First-principles data

ordered MoS1.5Se0.5, 2D slab
functional: GFN1-xTB (tight binding)
computed bandgap: 1.25 eV

TiVPbS6, 2D slab
functional: DFT-PBEsol
vacuum work function: 6.01 eV

ordered AlAs0.5Sb0.5 (P3m1)
functional: PET-OMAD-S+D3(BJ) (machine-learned potential)
ΔH_f: -0.16 eV/atom

YBaCuFeO5 (P4mm), +1.5% uniaxial strain along [001]
functional: revPBE
DOS near E_F (about ±0.2 eV): 0.224 states/eV per atom
spin polarization around the Fermi energy: -13.86 %
max. atomic spin moment m_s: 3.126 Bohr magnetons

AlCu (Fd-3m)
functional: PBE+D3(BJ)
remark: doubtful
DOS near E_F (about ±0.4 eV): 0.339 states/eV per atom

AlB7P8 (Pmm2)
functional: rev-vdW-DF2
atomic volume: 16.9 Å3/atom

ordered Co2Ge0.25Si0.75 (Imm2), P = 4 GPa
functional: DFT-PBEsol
atomic volume: 10.3 Å3/atom

LaCeNiO4 (I4mm)
functional: DFT-PBE
remark: doubtful
a-axis length: 3.745 angstrom
lattice constant c: 13.13 angstrom
D_calc: 7.246 g cm⁻³
nearest-neighbor distance averaged over all atoms: 2.092 angstrom
shortest O–X distance (X in the first shell): 1.872 angstrom
longest O–neighbour distance in the first coordination sphere: 2.400 angstrom

Ni3Fe (Pmmn)
functional: DFT-PBEsol
a-axis length: 3.996 angstrom
lattice constant b: 4.937 angstrom
lattice constant c: 4.285 angstrom
D_calc: 9.110 g cm⁻³
nearest-neighbor distance averaged over all atoms: 2.450 angstrom
shortest Fe–X distance (X in the first shell): 2.458 angstrom

InAlO3 (R3)
functional: DFT-PBE
electron effective mass: 0.28 m0

HfTa2Mo3C6 (Pm)
functional: DFT-PBE
DOS near E_F (about ±0.4 eV): 0.405 states/eV per atom

MgSc2Ga2 (P4/mbm), +1.5% (001) biaxial strain, out-of-plane dimension fixed
functional: DFT-PBEsol
DOS near E_F (about ±0.2 eV): 0.756 states/eV per atom
strain energy per atom: 3.910 meV per atom
avg. in-plane stress (+ = tension): 2.319 GPa

Cs5Cl4I (P4/mmm)
functional: PET-OMAD-S (machine-learned potential)
ΔH_f: -1.85 eV/atom

MnFeTe2, 2D slab, uniaxial strain ε_yy = +2%, y in-plane and ⊥ shortest lattice vector
functional: SevenNet-0 (machine-learned potential)
strain energy per atom: 1.725 meV per atom
uniaxial stress as force per unit width (positive for tension): 0.773 N/m

TaNb2TiC3 (R3m)
functional: MACE-MPA-0 (machine-learned potential)
softest optical mode frequency at q = 0 (negative if unstable): 83.64 cm⁻¹

ordered NiGe0.5Si0.5 (P21/m), uniaxial strain ε = -1% along [010]
functional: DFT-PBE
atomic volume: 13.0 Å3/atom

ZnMn2O4 (zinc manganese oxide) (Imma), -1% biaxial strain parallel to (001)
functional: DFT-PBE
atomic volume: 10.8 Å3/atom
experiment: unstrained ZnMn2O4 (I41/amd): volume = 10.80 Å³/atom (diffraction)

Ru3NiSi4 (Pm), -2.4% biaxial strain parallel to (100)
functional: DFT-PBEsol
atomic volume: 12.6 Å3/atom

CuO (copper(II) oxide) (P63/mmc), P = 1.5 GPa
functional: PBE+D3(BJ)
remark: doubtful
DOS near E_F (about ±0.4 eV): 0.941 states/eV per atom

TbFe3B4O12 (C2)
functional: PBE+U
a-axis length: 7.543 angstrom
lattice constant b: 9.639 angstrom
lattice constant c: 6.118 angstrom
conventional-cell β: 112.7 degrees

tetragonal BaTiO3 (P4mm), at 8 GPa
functional: DFT-HSE06
computed E_g^dir: 3.418 eV
experiment: BaTiO3 (tetragonal, P4mm) at ambient pressure: smallest direct gap = 3.05 eV (single crystal, 298 K, from k^2 extrapolation, optical absorption edge)

W2MoNbSe8 (P3m1), P = 4 GPa
functional: GFN1-xTB (tight binding)
DOS near E_F (about ±0.4 eV): 0.294 states/eV per atom

BiTe (bismuth monotelluride) (R-3m), -0.5% biaxial strain parallel to (0001)
functional: DFT-PBE
a-axis length: 4.814 angstrom
lattice constant c: 10.07 angstrom
D_calc: 8.300 g cm⁻³
nearest-neighbor distance averaged over all atoms: 3.246 angstrom
shortest Bi–X distance (X in the first shell): 3.246 angstrom
longest Bi–neighbour distance in the first coordination sphere: 3.246 angstrom
experiment: unstrained BiTe (tsumoite, P-3m1): density = 8.16 g/cm³ (measured specific gravity)

ordered InP0.6As0.4 (I-4m2)
functional: DFT-PBE
ΔH_f: -0.23 eV/atom

NbW2Ta (P2/m), -1.6% biaxial strain in the (001) plane
functional: MS2
DOS near E_F (about ±0.2 eV): 0.677 states/eV per atom
mean Fermi velocity ⟨v_F⟩: 5.885 10⁵ m/s

Sn6S5Se (Amm2), P = 2 GPa
functional: DFT-PBEsol
atomic volume: 22.5 Å3/atom

TiO2 (titania) (P42/mnm), cell parameters taken from SnO2
functional: PET-OMat-S (machine-learned potential)
bulk modulus B_0: 78 GPa
experiment: unstrained TiO2 (rutile, P42/mnm): bulk modulus = 215.5 GPa (adiabatic, ultrasonic)

Hg2GeSe4 (I-4), +1% biaxial strain parallel to (100)
functional: CHGNet 0.3.0+D3(BJ) (machine-learned potential)
atomic volume: 26.6 Å3/atom
experiment: unstrained Hg2GeSe4 (I-4): volume = 25.87 Å³/atom (150 K, diffraction)

AgAl (Cmmm), at 10 GPa
functional: DFT (LDA)
atomic volume: 14.8 Å3/atom
experiment: AgAl (R-3m) at ambient pressure: volume = 17.18 Å³/atom (diffraction)

MnIn2O4 (Fd-3m), -1.5% biaxial strain in the (001) plane
functional: DFT-PBE
remark: without LO-TO splitting
highest Γ-point phonon frequency: 535 cm⁻¹

ZrCo6Ge6 (P6/mmm), +3% biaxial strain in the (0001) plane, other dimensions held
functional: DFT (LDA)
DOS near E_F (about ±0.4 eV): 0.865 states/eV per atom

Sc7Hf4Co4 (Fm-3m)
functional: DFT-PBE
atomic volume: 19.0 Å3/atom